According to HSE06@PBE, Ag2TaNbO6 [R-3] (+2% uniaxial strain along [0001], other dimensions held) has a calculated min. direct gap of 3.465 eV.

At the HSE06@PBE level, trisulfur dichloride [P2_1/c] shows a calculated min. direct gap of 2.768 eV.

At the HSE06@PBE level, HfZrGe2O8 [C2/m] shows a calculated min. direct gap of 3.142 eV.

According to HSE06@PBE, rubidium aluminate [Fd-3m] (+2.4% biaxial strain in the (001) plane) has a calculated min. direct gap of 4.957 eV.

At the AM05 level, MgCdZn2S4 [P3m1] shows a calculated min. direct gap of 1.674 eV.

According to DFT-PBEsol, a sheet of Hf2ZrS2Se4 (+1% biaxial strain in its plane) has a calculated min. direct gap of 0.679 eV.

According to GW (G0W0@PBE), cooperite (platinum(II) sulfide) (+1.5% biaxial strain in the (100) plane) has a calculated min. direct gap of 1.153 eV. Experimentally, unstrained PtS (P42/mmc) has a band gap of 1.4 eV (powder, diffuse reflectance).

At the DFT (LDA) level, ordered InSe0.5S0.5 [Pmn2_1] (at 4 GPa) shows a calculated min. direct gap of 1.078 eV.

At the WC level, rock-salt barium sulfide (+1.5% biaxial strain in the (001) plane) shows a calculated min. direct gap of 2.334 eV. Experimentally, unstrained BaS (NaCl type, Fm-3m) has a smallest direct gap of 3.94 eV (single crystal, 2 K, direct gap at X point).

At the DFT (LDA) level, 2H delafossite copper indium oxide (-2.4% biaxial strain in the (0001) plane) shows a calculated min. direct gap of 0.866 eV.

According to DFT-PBE, a sheet of GaSbSeTe2 (remark: doubtful) has a calculated min. direct gap of 0.775 eV.

At the DFT-PBE level, Ba2HfZrO6 [P4/mmm] (+2.25% uniaxial strain along [001], other dimensions held) shows a calculated min. direct gap of 3.573 eV.